DFT results

Task: estimate the PET-OMat-S+D3(BJ) (machine-learned potential) result for ordered InP0.8Sb0.2 (space group R3m) (remark: doubtful: the cell is unstable against strain in DFT).
Answer: bulk modulus 57 GPa

Task: estimate the revPBE result for the Cu5W(10-10) surface (space group P6322) (thickness t = 3.9 Å).
Answer: density of states within about 0.2 eV of the Fermi level 0.560 states/eV per atom

Task: estimate the DFT-LDA result for a Pb_Cd center in CdPt3 (space group Pm-3m) (site fraction 1/8).
Answer: density of states within about 0.4 eV of the Fermi level 0.816 states/eV per atom

Task: estimate the HSE03 result for SnTiSr2O6 (space group I4/m).
Answer: calculated widest gap near the Fermi level 4.154 eV and calculated gap between filled and empty levels 4.154 eV

Q: What does GGA-PBE give for the (11-20) surface of CdZnTe2 (space group R3m) (9.0 Å film)?
A: The electron affinity is 3.77 eV.

Task: estimate the PBE+D3(BJ) result for a sheet of ScNbPTe2 (space group R3m) (2 layers).
Answer: mean distance to the nearest neighbour 2.658 Å, height between the outermost atoms 16.44 Å and mean spacing of the layers 9.710 Å

Q: What does GGA-PBE give for the NiCoHfSi2(100) surface (space group I-4m2) (thickness t = 7.4 Å) (remark: doubtful: it includes the strain energy of another functional's geometry)?
A: The surface energy is 2.42 J/m².

Task: estimate the HSE result for the corundum-type indium oxide(0001) surface (thickness t = 7.3 Å).
Answer: ionization potential 7.76 eV
Experimentally, In2O3 (Ia-3) has an ionisation energy of 8.15 eV.

Task: estimate the DFT-LDA result for the monoclinic gallium oxide(100) surface (thickness t = 11.9 Å) (remark: doubtful: it includes the strain energy of another functional's geometry).
Answer: surface energy 0.80 J/m²

Q: What does GGA-PBE give for NiFeMn (space group I4mm) (remark: not the ground state)?
A: The volume is 11.1 Å³ per atom.

Q: What does DFT-LDA give for the CuAu-I-type MnNi(110) surface (thickness t = 10.2 Å)?
A: The density of states within about 0.2 eV of the Fermi level is 0.658 states/eV per atom, the spin polarisation near the Fermi level is -37.92 % and the largest spin moment on one atom is 4.048 μB.

Task: estimate the LDA (VWN) result for cubic strontium fluoride (space group Fm-3m).
Answer: hole mass (harmonic mean over directions) 2.128 m_e

Q: What does GGA-PBE give for VNbN2 (space group P3m1)?
A: The volume is 12.0 Å³ per atom.

Q: What does PET-MAD-S 1.6 (machine-learned potential) give for ordered Ta0.6Nb0.4Si (space group Immm)?
A: The energy of formation is -0.15 eV per atom.

Task: estimate the PBE+D3(BJ) result for an isolated sheet of beta-gallium(II) sulfide (space group P63/mmc) (1-layer).
Answer: ionization potential 6.26 eV
In experiments on GaS (P63/mmc), the ionisation energy is 6.5 eV (ultraviolet photoemission in ultrahigh vacuum).

Q: What does r2SCAN+rVV10 give for WNbS2Se2 (space group Pm) (remark: doubtful: it includes the strain energy of another functional's geometry)?
A: The energy of formation is -0.95 eV per atom.

Task: estimate the GGA-PBE result for KRb5F6 (space group C2/m) (remark: doubtful).
Answer: hole mass (harmonic mean over directions) 2.841 m_e

Task: estimate the PBE+D3(BJ) result for cadmium chloride (space group R-3m).
Answer: volume 24.9 Å³ per atom
Experimentally, it has a volume of 24.94 Å³/atom (diffraction).

Q: What does r2SCAN+rVV10 give for a neutral Al-on-P antisite (next to 3 Ga and 1 P) in GaAlP2 (space group R3m) (28-atom cell)?
A: The net spin moment of the cell is 1.991 μB and the largest spin moment on one atom is 0.137 μB.

Q: What does HSE06@PBE give for the anti-CdCl2-type cesium oxide(11-20) surface (space group R-3m) (thickness t = 10.3 Å)?
A: The calculated smallest direct gap is 2.128 eV.
As measured, bulk Cs2O (R-3m) has a smallest direct gap of 2.2 eV (powder, 4.2 K, optical absorption).

Q: What does r2SCAN+rVV10 give for an isolated sheet of GST124 (space group R3m) (1-layer) (remark: doubtful: it includes the strain energy of another functional's geometry)?
A: The energy of formation is -0.04 eV per atom.

Q: What does GGA-PBE give for an isolated sheet of cobalt chloride?
A: The electron affinity is 5.70 eV.

Q: What does r²SCAN give for the (001) surface of FeB-type TiSi (space group Pnma) (5.0 Å film)?
A: The density of states within about 0.2 eV of the Fermi level is 1.088 states/eV per atom.

Q: What does HSE give for the ordered ZnSe0.5Te0.5(11-20) surface (space group R3m) (thickness t = 6.2 Å)?
A: The ionization potential is 5.98 eV.